DFT results

Formula & Symmetry & System & Method & Result & experimental value \\
\hline
hexagonal lithium antimonide & P6_3/mmc & - & PBEsol & V/N 19.3 A^3/atom & volume 19.88 Å³/atom (diffraction) \\
rock-salt InN & Fm-3m & on the lattice of HfN & LDA & Poisson's ratio (Voigt–Reuss–Hill average) 0.282; isotropic aggregate V_P 7.290 km s⁻¹; transverse elastic wave velocity in the polycrystal 4.017 km s⁻¹; θ_D from the mean sound velocity 596.8 K & unstrained InN (wurtzite, P63mc): Debye temperature 660 K (calorimetric, calorimetry) \\
Hf4ZrTa5Si6 & P3 & +3.6% biaxial strain in the (0001) plane, other dimensions held & PBEsol & D(E) averaged from about 0.4 eV below to about 0.4 eV above E_F 0.648 states/eV per atom; strain-induced change in total energy 55.87 meV per atom; ⟨σ_∥⟩ (tension positive) 13.54 GPa & - \\
In7P5As2 & R3m & -1.2% uniaxial strain along [0001] & MACE-MPA-0 (machine-learned potential) & strain-induced change in total energy 1.153 meV per atom; uniaxial tensile stress (negative in compression) -1.118 GPa & - \\
RbPbI3 (rubidium lead triiodide) & Cmcm & - & PBEsol & G_H 6.36 GPa; Young's modulus E in the Hill approximation 16.81 GPa; Poisson's ratio (Voigt–Reuss–Hill average) 0.322; isotropic aggregate V_P 2.146 km s⁻¹; transverse elastic wave velocity in the polycrystal 1.099 km s⁻¹ & - \\
ScAlO3 & R32 & R3 order with 29% unlike pairs & rigid-ion Morse (force field) & G_H 100.1 GPa; Young's modulus E in the Hill approximation 263.4 GPa; highest Γ-point phonon frequency of the simulation cell 854.5 1/cm; energy relative to the R3c ordering 0.600 meV per atom; Poisson's ratio (Voigt–Reuss–Hill average) 0.316; isotropic aggregate V_P 9.694 km s⁻¹ & ScAlO3 (perovskite, Pnma): shear modulus 140 GPa (isotropic aggregate), longitudinal speed of sound 10.08 km/s (isotropic aggregate) \\
Sr2Zr2O3Se3 & Pmmm & - & PBE0@PBE & calculated direct band gap 2.579 eV & - \\
AlO6ScY2 & R-3 & - & MACE-MPA-0 (machine-learned potential) & bulk modulus B 143 GPa & - \\
ClLiPY & R3m & +0.75% isotropic strain within the (0001) plane & LDA & CBM effective mass 0.78 mₑ & - \\
ZnWO4 (zinc tungstate) & P2/c & [100] axis strained by +1.5%, remaining dimensions unchanged & LDA & strain-induced change in total energy 1.944 meV per atom; uniaxial tensile stress (negative in compression) 3.827 GPa & - \\
B2 CoFe & - & - & PBE & magnetization M 2.27 μB per atom & saturation moment per atom 2.35 μB (CuZn type, 0 K, ordered state) \\
N6Nb2Ta2WZr & P-6 & fixed Ta2Nb2MoWN6 cell & LDA & D(E) averaged from about 0.4 eV below to about 0.4 eV above E_F 0.131 states/eV per atom & - \\